Calculated properties

crystal; space group; system; theory; remark; result; lab value
tetragonal Ti-Ag-Al compound Ti5AgAl4; P4/mmm; V_Al⁰ center (site 1 of 2), 40-atom cell, chemical potentials of the pure elements; r2SCAN; -; formation energy 3.1 eV; -
hexagonal SiO2; P6322; Te_Si center, sublattice concentration 1/12; HSEsol; -; "calculated maximum bandgap in the neighbourhood of the Fermi energy 4.987 eV; calculated energy gap between occupied and unoccupied states 4.987 eV"; undoped SiO2 (amorphous): band gap 8.8 eV (photoconductivity threshold taken as the gap)
orthorhombic hafnium zirconium iron arsenide Hf4Zr2FeAs2; Amm2; -; r2SCAN; -; enthalpy of formation -0.6 eV/atom; -
CrTiSiN; R3m; (11-20) surface, 8.7 Å film; r2SCAN; -; magnetic moment per atom 0.7 Bohr magnetons per atom; -
tetragonal ordered Sn0.1Si0.9; I-4; V_Si⁰ center (site 2 of 3), Sn-rich limit, 30-atom supercell; TPSS; doubtful: it includes the strain energy of another functional's geometry; formation energy 2.9 eV; -
rhombohedral strontium calcium zinc silicide SrCa2Zn2Si2; R-3m; -; r2SCAN; -; "a-axis lattice constant 4.202 Å; c-axis lattice parameter 36.14 Å; volumetric mass density 3.197 g/cm^3; average nearest-neighbor distance ⟨d_NN⟩ 2.754 Å; minimum atomic pair distance r_min 2.427 Å"; -
tetragonal La2RhNiB2N2; P-4m2; V_Ni⁰ center, 32-atom cell, chemical potentials of the pure elements; HSE06; doubtful: it includes the strain energy of another functional's geometry; formation energy 2.3 eV; -
orthorhombic ordered CdSe0.125Te0.875; Pmm2; -; WC; doubtful: it includes the strain energy of another functional's geometry; enthalpy of formation -0.4 eV/atom; -
triclinic MgZn3Bi2Sb2N8; P1; -; HSE06; -; "volumetric mass density 7.034 g/cm^3; average nearest-neighbor distance ⟨d_NN⟩ 2.042 Å; a-axis lattice constant 5.484 Å; b-axis length 5.751 Å; c-axis lattice parameter 7.440 Å; average distance from Mg to its 4 nearest neighbors 2.118 Å"; -
orthorhombic Pd-Cu compound Pd13Cu3; Amm2; Pt_Pd center (site 3 of 7), sublattice concentration 1/26; r2SCAN; -; DOS within ~0.4 eV of E_F 1.364 states/eV per atom; -
Ta2W2Mo; R-3m; (10-11) surface, 11.3 Å film; OFR2; -; work function 3.8 eV; -
orthorhombic Fe-Pd-Au compound FePd6Au5; Cmmm; -; EAM (force field); -; frequency of the lowest Γ-point optical mode (negative values denote imaginary frequencies) 68.94 cm^-1; -
monoclinic Zn3Sn2SiO9; C2; -; HSE06; -; "average distance from Si to its 4 nearest neighbors 1.646 Å; average distance from Sn to its 4 nearest neighbors 1.946 Å"; -
hexagonal Mg-Ir-Ni-In compound Mg4IrNiIn2; P-6m2; -; PBEsol; -; bulk modulus B_0 83 GPa; -
tetragonal Ti-Mo-Rh compound Ti3MoRh2; P4/mmm; -; SevenNet-0 (machine-learned potential); without LO-TO splitting; maximum zone-center phonon frequency (no LO-TO splitting) 217 cm^-1; -
TaPt2; Immm; neutral H interstitial, 27-atom cell, Ta-rich; r²SCAN+SOC; -; formation energy 0.7 eV; -
TiNi8; I4/mmm; -; SevenNet-0 (machine-learned potential); without LO-TO splitting; maximum zone-center phonon frequency (no LO-TO splitting) 268 cm^-1; -
tetragonal Sc-Ta-V-Ru compound ScTa2VRu4; P4/mmm; -; r2SCAN; -; magnetic moment per atom 0.2 Bohr magnetons per atom; -
hexagonal Cu-Co-Al compound CuCoAl; P-62m; -; r2SCAN; -; magnetic moment per atom 0.3 Bohr magnetons per atom; -
cubic Zr(110) surface; Fm-3m; 7.9 Å thick layer; PBEsol+SOC; -; work function 3.3 eV; Zr (P63/mmc): work function 4.05 eV (photoelectric measurement)
Ba4CaF10; I4/m; neutral F vacancy (7-fold site), 30-atom cell, from the pure elements; r²SCAN+D3(BJ)-ATM; -; formation energy 6.8 eV; -
tetragonal Hf-Zr-Al compound Hf12ZrAl3; P4/mmm; V_Hf⁰ center (site 1 of 5), 32-atom simulation cell; r2SCAN; -; DOS within ~0.4 eV of E_F 0.952 states/eV per atom; -
ZnMoN2; P63/mmc; (11-20) surface, 5.8 Å film; SG4; -; EA 3.8 eV; -
hexagonal sodium oxide NaO; P63/mmc; N_O center, sublattice concentration 1/16; BLYP+D3(BJ); -; "total spin magnetic moment of the cell 1 μB; maximum spin magnetic moment on a single atom 0.673 μB"; -
rhombohedral ordered Mg0.2Hg0.8Te; R3m; -; optPBE-vdW; doubtful: it includes the strain energy of another functional's geometry; enthalpy of formation -0.2 eV/atom; -
strontium yttrium gold selenide SrYAuSe3; -; (010)-oriented film, slab thickness of about 8 Å, indexed in the ordered cell, Se atoms nearest the surface replaced with S; GAM; -; ionization potential 5.5 eV; -
cubic radium yttrium osmium oxide Ra2YOsO6; Fm-3m; N_O center, sublattice concentration 1/18; r2SCAN; not the ground state; "calculated maximum bandgap in the neighbourhood of the Fermi energy 0.270 eV; calculated energy gap between occupied and unoccupied states 0.000 eV"; -
tetragonal Sc-Pd-Zn compound ScPd5Zn4(110) surface; P4/mmm; 4.5 Å thick layer; PBEsol; -; work function 4.3 eV; -
orthorhombic lithium mercury indium sulfide LiHg2InS4; Pmn21; -; HSE06; -; enthalpy of formation -0.7 eV/atom; -
rhombohedral magnesium lutetium aluminum oxide MgLuAlO4(11-20) surface; R3m; 5.0 Å thick layer; HISS; -; calculated band gap E_g 5.3 eV; -
MnFeCo2; I-4m2; Ni substituting for Co (site 2 of 2), 10% Ni; PBEsol+DMFT; -; "largest paramagnetic-state d-shell local moment at long times 1.590 μB; maximum equal-time d-shell moment 2.544 μB"; -
orthorhombic Sr-Ca-Zn compound SrCa5Zn6(010) surface; Cmmm; 7.8 Å thick layer; HSE12; doubtful: it includes the strain energy of another functional's geometry; surface energy 0.7 J m⁻²; -